DFT results

Ga₃Al₅P₇As in R3m, biaxial ε∥ = -0.75%, (0001) plane by TM → calculated smallest direct gap 2.041 eV
RbNaCu2H4 in F-43m by HSE → calculated smallest direct gap 3.195 eV, hole mass (harmonic mean over directions) 0.608 m_e
Sr4CaS5 in I4/mmm by HSE → calculated smallest direct gap 3.511 eV
Cd₂HgZnS₄ in Pm, biaxial ε∥ = -1.5%, (001) plane by GGA-PBEsol → calculated smallest direct gap 0.707 eV
SrCaBi₄O₈ in Cm by r²SCAN → calculated smallest direct gap 3.143 eV
AgIn₃As₂S₂ in P4̄m2 by HSE → calculated smallest direct gap 0.741 eV
LaSc₃As₄Se₄ in Pm, biaxial ε∥ = +1.5%, (010) plane by evGW0@r2SCAN → calculated smallest direct gap 1.012 eV
C₂N₂S₃ in Pnma, pressure: 6 GPa by GW (G0W0@PBEsol) → calculated smallest direct gap 4.011 eV
Ga₅Sb₂AsTe₃ in Pmm2, using the Ga₅Sb₂AsSe₃ cell parameters by r2SCAN+SOC (remark: doubtful: the gap is so narrow that the bands may be crossed or inverted) → calculated smallest direct gap 0.393 eV
Cs2H2SSe in P-1, at 1.5 GPa by revPBE0 → calculated smallest direct gap 4.770 eV, median energy of the optical transitions 9.737 eV
LaAgW₂O₈ in I4̄, uniaxial strain ∥ [110]: +1.5%, transverse dimensions constant by GGA-PBEsol → calculated smallest direct gap 2.774 eV
BaCaSr₂Zn₂Bi₄ in Cm by r²SCAN → calculated smallest direct gap 0.184 eV
MgGaAlSe₂TeS in P1 by HSE → calculated smallest direct gap 2.861 eV
Ca₃GeO in Imma, uniaxial strain ∥ [100]: +2%, transverse dimensions constant by HSE → calculated smallest direct gap 0.568 eV, energy relative to the unstrained cell 3.377 meV/atom, uniaxial stress, positive in tension 2.519 GPa [measured: Ca3GeO (Imma): optical gap 0.8 eV (from a Tauc plot for a direct gap, at room temperature, by diffuse reflectance, on a pressed powder)]
Ag2CdSiTe4 in I-4, on the lattice of Ag2ZnSiTe4 by HSE → calculated smallest direct gap 1.625 eV
CdMg₄O₅ in I4/mmm by HSE → calculated smallest direct gap 4.499 eV
PbSrAsBr in R3m by GGA-PBEsol → calculated smallest direct gap 1.386 eV
high-temperature BaSiO₃, pressure: 3 GPa by HSE → calculated smallest direct gap 6.670 eV
Cd₄MgBeSe₄Te₂ in Pmm2, pressure: 3 GPa by HSE → calculated smallest direct gap 1.777 eV
Cd₂ZnS₂Te in P3m1 by r2SCAN+rVV10 (remark: doubtful: the gap is so narrow that the bands may be crossed or inverted) → calculated smallest direct gap 0.042 eV
Sr₂SnO₄ in I4/mmm, pressure: 15 GPa by HSE → calculated smallest direct gap 5.818 eV [measured: Sr2SnO4 (Cmce) at ambient pressure: optical gap 4.6 eV (roughly, at an unstated temperature, by optical absorption)]
C6H8N2O2 in P21/c, at 2 GPa by DD-RSH-CAM → calculated smallest direct gap 4.600 eV
Al₈P₅As₃ in Amm2, Amm2 atomic arrangement with 54% mixed pairs by HISS → calculated smallest direct gap 2.484 eV
N-Nb2O5 in C2/m, -1.2% biaxial strain in the (001) plane by HSE → calculated smallest direct gap 3.674 eV, energy relative to the unstrained cell 5.459 meV/atom, mean in-plane stress, positive in tension -5.251 GPa [measured: unstrained Nb2O5 (orthorhombic, Pbam): band gap 3.5 eV]